{"formula": "SiS2F5", "sg": "No. 12", "xc": "DFT (LDA)", "DOS within ~0.4 eV of E_F [states/eV per atom]": 0.145}
{"formula": "ZrMoS4", "sg": "Pmmn", "xc": "optB88-vdW", "DOS within ~0.4 eV of E_F [states/eV per atom]": 0.597}
{"formula": "ScMnFe3Co", "sg": "R3m", "xc": "r2SCAN+rVV10", "DOS within ~0.4 eV of E_F [states/eV per atom]": 0.812, "spin polarization P close to the Fermi level [%]": -52.45, "largest local spin magnetic moment μ_spin [μ_B]": 3.731, "excess enthalpy over a mechanical mixture of F-43m ScMnFe4 and F-43m ScMnCo4 [meV atom⁻¹]": -66.50}
{"formula": "Ta2AgCl12", "sg": "No. 2", "xc": "HSE06+D3(BJ)", "DOS within ~0.4 eV of E_F [states/eV per atom]": 0.184}
{"formula": "Zr6Ti4AgPd", "sg": "No. 139", "xc": "optB86b-vdW", "DOS within ~0.4 eV of E_F [states/eV per atom]": 1.168}
{"formula": "TiWMo2Si8", "sg": "Pmmm", "xc": "DFT (LDA)", "DOS within ~0.4 eV of E_F [states/eV per atom]": 0.253}
{"formula": "BaMn2Sb2", "sg": "No. 69", "xc": "DFT (LDA)", "DOS within ~0.4 eV of E_F [states/eV per atom]": 1.028, "spin polarization P close to the Fermi level [%]": -26.79, "largest local spin magnetic moment μ_spin [μ_B]": 3.180, "experimental value": "BaMn2Sb2 (I4/mmm): ordered moment = 3.83 μB (for Mn, at 6 K, by neutron diffraction, on a single crystal)"}
{"formula": "SrTaP2O8", "sg": "No. 12", "xc": "TASK", "DOS within ~0.4 eV of E_F [states/eV per atom]": 0.215}
{"formula": "Nb6Pt3CuNi2", "sg": "No. 12", "case": "pressurized to 20 GPa", "xc": "r2SCAN-L", "DOS within ~0.4 eV of E_F [states/eV per atom]": 0.622}
{"formula": "TiMo3S6Te2", "sg": "No. 156", "case": "+3% biaxial (0001) strain at constant perpendicular cell length", "xc": "r2SCAN-L", "DOS within ~0.4 eV of E_F [states/eV per atom]": 0.235}
{"formula": "ZrRhSi", "sg": "Pnma", "xc": "DFT-PBEsol", "DOS within ~0.4 eV of E_F [states/eV per atom]": 0.643, "isotropic shear modulus μ (Hill approximation) [GPa]": 103.5, "E_VRH [GPa]": 263.8, "Voigt-Reuss-Hill Poisson ratio ν_VRH": 0.275, "longitudinal wave velocity of the polycrystalline aggregate [km s⁻¹]": 6.524, "transverse elastic wave velocity in the polycrystal [km s⁻¹]": 3.635}
{"formula": "ordered Sn0.4Si0.5Ge0.1", "sg": "No. 44", "xc": "optB88-vdW", "DOS within ~0.4 eV of E_F [states/eV per atom]": 0.089, "excess enthalpy over a mechanical mixture of Imm2 Sn2Si3 and Imm2 Sn2Ge3 [meV atom⁻¹]": 7.062}
{"formula": "Pd3Cd", "sg": "No. 166", "xc": "DFT (r2SCAN)", "DOS within ~0.4 eV of E_F [states/eV per atom]": 0.801, "highest Γ-point phonon frequency of the simulation cell [1/cm]": 199.0}
{"formula": "Mg2LaCuP3", "sg": "No. 194", "xc": "DFT (r2SCAN)", "DOS within ~0.4 eV of E_F [states/eV per atom]": 0.367}
{"formula": "Ba2MgCa", "sg": "No. 44", "xc": "hybrid DFT (HSE06)", "DOS within ~0.4 eV of E_F [states/eV per atom]": 0.779}
{"formula": "YInSc2Te2", "sg": "No. 99", "xc": "DFT (LDA)", "DOS within ~0.4 eV of E_F [states/eV per atom]": 0.904}
{"formula": "Ir4Cu", "sg": "No. 87", "xc": "hybrid DFT (HSE06)", "DOS within ~0.4 eV of E_F [states/eV per atom]": 0.635, "isotropic shear modulus μ (Hill approximation) [GPa]": 186.4, "E_VRH [GPa]": 472.6, "elastic tensor component C11 [GPa]": 545.9, "elastic tensor component C12 [GPa]": 231.0, "elastic tensor component C13 [GPa]": 240.8}
{"formula": "Cu2HgSnSe3Te", "sg": "Cm", "xc": "DFT-PBEsol", "DOS within ~0.4 eV of E_F [states/eV per atom]": 0.162}
{"formula": "V2Ru2Co3Pt", "sg": "No. 69", "xc": "hybrid DFT (HSE06)", "DOS within ~0.4 eV of E_F [states/eV per atom]": 0.428, "highest Γ-point phonon frequency of the simulation cell [1/cm]": 311.5}
{"formula": "In2B4As3Sb3", "sg": "P3m1", "xc": "mBEEF", "DOS within ~0.4 eV of E_F [states/eV per atom]": 0.049}
{"formula": "ScMnFe4", "sg": "No. 216", "xc": "r2SCAN+rVV10", "DOS within ~0.4 eV of E_F [states/eV per atom]": 1.126, "spin polarization P close to the Fermi level [%]": -55.71, "largest local spin magnetic moment μ_spin [μ_B]": 3.815}
{"formula": "W2AlC", "sg": "No. 8", "xc": "r2SCAN+SOC", "DOS within ~0.4 eV of E_F [states/eV per atom]": 0.578}
{"formula": "Zn3AgAl2", "sg": "No. 6", "xc": "PBEsol+D3(BJ)", "DOS within ~0.4 eV of E_F [states/eV per atom]": 0.298}
{"formula": "Zr5VC6", "sg": "P-3m1", "case": "on the lattice of Ta5VC6", "xc": "DFT-PBEsol", "DOS within ~0.4 eV of E_F [states/eV per atom]": 0.255}